{"formula": "trigonal ScGeTe3", "sg": "P-31m", "xc": "rev-vdW-DF2", "enthalpy of formation [eV per atom]": -0.65}
{"formula": "tetragonal NiHf2La", "sg": "P4/mmm", "xc": "BEEF-vdW", "V/N [Å³/atom]": 21.8}
{"formula": "orthorhombic SnGa2Mn6Si3", "sg": "Cmmm", "xc": "HSE", "remark": "doubtful: it relaxed to a cell whose proportions differ from the given one's by over 8%", "enthalpy of formation [eV per atom]": 0.04}
{"formula": "MoSnO2", "sg": "C2/m", "xc": "HSE12s", "max. atomic spin moment ms [Bohr magnetons]": 1.946}
{"formula": "tetragonal HgAg2O4", "sg": "I4_1/a", "xc": "HSE", "computed smallest direct gap [eV]": 1.897}
{"formula": "W3Ge4Si2", "sg": "C222", "xc": "SCAN", "N(E) within ~0.2 eV of EF [states/eV per atom]": 0.128}
{"formula": "orthorhombic AlRu4Ti3", "sg": "Pmmm", "xc": "DFT-LDA", "computed band gap Eg [eV]": 0.00}
{"formula": "monoclinic Ga2Na6As3P", "sg": "Cm", "xc": "r2SCAN+D4", "me* [m0]": 0.55}
{"formula": "wurtzite ZnO", "sg": "P63mc", "case": "+4.5% shear strain between [1-100] and [11-20]", "xc": "GGA-PBEsol", "wavenumber of the lowest-lying optical phonon at the Brillouin zone centre (negative if imaginary) [cm⁻¹]": 86.09}
{"formula": "Nb4N5", "sg": "I4/m", "case": "-0.8% biaxial strain in the (001) plane", "expt.": "unstrained Nb4N5 (I4/m): volume 11.28 Å³/atom (diffraction)", "xc": "HSEsol", "V/N [Å³/atom]": 10.7}
{"formula": "Cr2InB2", "sg": "Cmmm", "case": "+3% uniaxial strain along [010]", "xc": "r²SCAN", "N(E) within ~0.2 eV of EF [states/eV per atom]": 0.696, "strain-induced change in total energy [meV per atom]": 5.131, "uniaxial stress (tension positive) [GPa]": 5.018}
{"formula": "orthorhombic ZnPb3SSe3", "sg": "Amm2", "xc": "MS1", "orientationally averaged effective hole mass (harmonic average) [m0]": 0.456}